Simulation summary

r²SCAN+rVV10 run on YAu2 (I4/mmm) finished: bulk modulus = 115 GPa
G0W0 from HSE06 run on BiGeTe3 (R-3), start: HSE06 finished: least direct gap by G0W0 from HSE06 = 0.71 eV, excess of the least direct gap over the band gap by G0W0 from HSE06 = 0.00 eV
r²SCAN+rVV10 run on Ag2TeS3 (Cc) finished: density = 5.39 g/cm³, energy above competing phases = -4 meV/atom, cohesive energy = 3.08 eV/atom
r²SCAN run on Sr2LuNbO6 (P21/c) finished: magnetic moment = 0.00 μB per atom
r²SCAN run on Mn24Co8Si32C (R3), no spin finished: density = 6.35 g/cm³, cohesive energy = 4.42 eV/atom, states at Fermi level = 0.747 per eV per atom
r²SCAN run on LiTc3As2 (C2/m) finished: surface energy of the lowest termination of the easiest face = 0.29 J/m²
r²SCAN run on SrHgCd2 (Cmcm), interstitial N finished: binding energy of one added N atom = -0.70 eV, volume that one added N atom takes up = 11.3 Å³, change of the cell's net moment with one N atom added = 0.00 μB
r²SCAN run on CoSiO3 (Pbca) finished: volume = 10.6 Å³ per atom; vs experiment: volume = 10.62 Å³/atom (diffraction)
GGA-PBEsol run on HgCdTe2 (P-4m2) finished: formation energy = -0.26 eV per atom
r²SCAN run on Ta4FeSi (P4/mcc) finished: formation energy = -0.31 eV per atom
r²SCANh run on SrMg8Cd7O16 (P-1) finished: calculated band gap = 3.02 eV
r²SCANh run on chalcopyrite CdGeP2 (I-42d), NM calculation finished: calculated least direct gap = 1.79 eV, density = 4.60 g/cm³; vs experiment: CdGeP2 (I-42d): band gap = 1.8 eV (0 K); CdGeP2 (chalcopyrite, I-42d): density = 4.48 g/cm³
DD-RSH-CAM with spin-orbit coupling run on Ag2InBSe4 (I-4) finished: calculated excess of the least direct gap over the band gap by DD-RSH-CAM = 0.05 eV
r²SCAN run on Mn4Co3 (R-3) finished: density = 7.91 g/cm³, energy above competing phases = 49 meV/atom, cohesive energy = 4.03 eV/atom, states at Fermi level = 0.56 per eV per atom
r²SCAN run on monoclinic AlNbO4, neutral point defect V_Nb finished: change of the net moment by a vacancy = 1 μB
r²SCAN+rVV10 run on Ca2Ga3Ge (Pmm2) finished: calculated band gap = 0.00 eV